{"compound": "MnPdGe (manganese palladium germanide)", "space_group": "P-62m", "method": "DFT (r2SCAN)", "volume [Å³ per atom]": 15.4, "expt.": "volume = 15.17 Å³/atom (diffraction)"}
{"compound": "Rb2K2OI2", "space_group": "I4/mmm", "method": "r²SCAN+rVV10", "volume [Å³ per atom]": 35.9}
{"compound": "Ag4Bi2O5 (silver bismuth oxide)", "space_group": "Pnna", "method": "DFT (r2SCAN)", "volume [Å³ per atom]": 16.5, "expt.": "volume = 16.22 Å³/atom (diffraction)"}
{"compound": "Zr4MnCu", "space_group": "I422", "system": "no spin", "method": "DFT (r2SCAN)", "volume [Å³ per atom]": 19.0}
{"compound": "ferberite (FeWO4)", "space_group": "P2/c", "method": "hybrid DFT (HSE06)", "volume [Å³ per atom]": 11.2, "expt.": "volume = 11.13 Å³/atom (diffraction)"}
{"compound": "SrLaPd", "space_group": "Pnma", "method": "r²SCAN+rVV10", "volume [Å³ per atom]": 30.5}
{"compound": "Cs3YF6", "space_group": "I4/mmm", "method": "DFT (r2SCAN)", "volume [Å³ per atom]": 25.3, "expt.": "volume = 23.21 Å³/atom (diffraction)"}
{"compound": "ScAlCO", "space_group": "P63mc", "method": "DFT (r2SCAN)", "volume [Å³ per atom]": 11.6, "expt.": "ScAlCO (R-3m): volume = 11.55 Å³/atom (293 K, diffraction)"}